DFT results

Within r2SCAN+D4, BaSm$_{2}$Ti$_{4}$O$_{12}$ (space group Pm) is found to have an a-axis lattice constant of 12.160 Å, a cell parameter along the b axis of 7.604 Å, a cell length c of 22.411 Å and a β of 90.38 °.
In the lab, GdRh2 (Fd-3m) shows a = 7.47 Å (MgCu2 type, Rh-rich sample). GdRh$_{2}$ (space group Fd$\bar{3}$m) was studied in BEEF-vdW, where its a-axis lattice constant equals 7.623 Å.
Within GGA-PBE, Eu$_{3}$Sb$_{4}$S$_{9}$ (space group Pnma) is found to have a Eu spin moment of 6.73 Bohr magnetons.
Measurements on Cs3Sb2I9 (P-3m1) find a band gap of 2.04 eV (2D layered, approximate). Cs3Sb2I9 (space group P-3m1) (on the r2SCAN+rVV10 structure) was studied in r2SCAN+rVV10 with independent particles and HSE06's gap, where absorption reaches 1 per μm, where its calculated optical gap E$_{opt}$ equals 1.93 eV.
Within B3LYP, BiVO$_{2}$(SeO$_{3}$)$_{2}$ (space group P2$_{1}$/c) (structure from r2SCAN relaxation) (remark: it relaxed far from the starting structure) is found to have a calculated direct band gap of 4.00 eV.
Experimentally, Sc5Ge3 (P63/mcm) has a = 7.94, c = 5.88 Å (hexagonal). Within GGA-PBE, Sc5Ge3 (space group P63/mcm) is found to have an a-axis lattice constant of 7.965 Å and a cell length c of 5.907 Å.
tetragonal SrMoO$_{4}$ (structure from r2SCAN relaxation) was studied in QSGW with the vertex, where its calculated E$_{gap}$ equals 6.91 eV.
Experimentally, Sm2Ti2O5S2 (I4/mmm) has a band gap of 2.0 eV. Sm$_{2}$Ti$_{2}$O$_{5}$S$_{2}$ (space group I4/mmm) was studied in HSE (remark: 4f levels left out), where its calculated direct band gap equals 1.99 eV.
Experimentally, Eu3S4 (I-43d) has a volume of 20.52 Å³/atom (diffraction). Eu$_{3}$S$_{4}$ (space group I$\bar{4}$3d) was studied in AM05, where its atomic volume equals 21.3 Å³/atom.
In experiments on Ba4Au3Ge20 (Pm-3n), a = 10.799 Å (diffraction). Ba$_{4}$Au$_{3}$Ge$_{20}$ (space group Pm$\bar{3}$n) was studied in r²SCAN, where its a-axis lattice constant equals 10.838 Å.
Within r2SCAN+U, inverse spinel CoGa$_{2}$O$_{4}$ (space group Imma) is found to have an a-axis lattice constant of 5.794 Å, a cell parameter along the b axis of 5.935 Å and a cell length c of 8.356 Å.
In the lab, BeO (P63mc) shows a shear modulus of 161.8 GPa (bromellite, ultrasonic), a Young's modulus of 310 GPa (ceramic), a Poisson's ratio of 0.26 (hexagonal, ceramic, 99.5% pure), a C11 of 470 GPa (bromellite, 298 K), a C12 of 127 GPa (bromellite) and a C13 of 88.5 GPa (wurtzite, 298 K, ultrasonic). wurtzite BeO (space group P6$_{3}$mc) was studied in SCAN, where its effective isotropic shear modulus μ equals 167 GPa, its polycrystalline Young's modulus E equals 404 GPa, its Poisson's ratio (polycrystalline average) equals 0.205, its elastic tensor component C$_{11}$ equals 466 GPa, its elastic tensor component C$_{12}$ equals 128 GPa and its elastic tensor component C$_{13}$ equals 90.4 GPa.
In the lab, LiCl (Fm-3m) shows a formation enthalpy of -408 kJ/mol (cubic). Within PET-OMat (a learned potential that was trained on PBE), at its own relaxed structure and not DFT's, B1 LiCl is found to have an E$_{form}$ of -1.82 eV/atom.
In the lab, MnWO4 (P2/c) shows an ordered moment of 4.5 μB (wolframite, monoclinic P2/c, for Mn, 9 K, neutron diffraction). MnWO4 (space group P2/c) was studied in optB86b-vdW, where its Mn spin moment equals 3.90 Bohr magnetons.
In experiments on CuGaS2 (I-42d), the highest zone-centre phonon is 372 cm⁻¹ (chalcopyrite, Raman spectroscopy). chalcopyrite CuGaS$_{2}$ was studied in HSE (remark: without LO-TO splitting), where its top zone-centre optical mode equals 364 cm-1.
In the lab, Mg3Cd (P63/mmc) shows a = 6.27 Å (Ni3Sn type). D019 Mg$_{0.75}$Cd$_{0.25}$ was studied in r2SCAN+rVV10, where its a-axis lattice constant equals 6.274 Å and its cell length c equals 4.964 Å.
Ba2SmInSe5 (space group Cmc21) (on the r2SCAN+rVV10 structure) was studied in r2SCAN+rVV10 with independent particles and HSE06's gap, where absorption reaches 1 per μm (remark: 4f levels left out), where its calculated optical gap E$_{opt}$ equals 2.12 eV.
Measurements on CuBr (F-43m) find a band gap of 3.08 eV. Within vdW-DF3-opt2, zincblende CuBr is found to have a calculated direct band gap of 0.40 eV.
Experiment gives CsYHgSe3 (Cmcm) a band gap of 2.54 eV (orthorhombic, single crystal, (001) face, measured on (001) crystal face). Within B3LYP, CsYHgSe$_{3}$ (space group Cmcm) (r2SCAN+rVV10 optimized structure) is found to have a calculated E$_{gap}$ of 2.67 eV.
In experiments on Mn3O4 (I41/amd), the highest zone-centre phonon is 660 cm⁻¹ (tetragonal spinel, single crystal, 300 K, Raman scattering). hausmannite (Mn$_{3}$O$_{4}$) was studied in r2SCAN+D4 (remark: without LO-TO splitting), where its top zone-centre optical mode equals 631 cm-1.
In experiments on LuFe2 (Fd-3m), the net moment is 0.967 μB/atom. Within vdW-DF-cx, C15 LuFe2 (space group Fd-3m) is found to have a magnetization M of 0.95 μ_B/atom.
columbite MgNb$_{2}$O$_{6}$ was studied in PBE+D3, where its electronic contribution to the dielectric constant equals 4.89.
Experimentally, Ni3Al (Pm-3m) has a = 3.56 Å. Within MS2, gamma′-Ni$_{3}$Al (space group Pm$\bar{3}$m) is found to have an a-axis lattice constant of 3.520 Å.
As measured, KF (Fm-3m) has a bulk modulus of 30.5 GPa. B1 KF was studied in MS2, where its bulk modulus equals 34 GPa.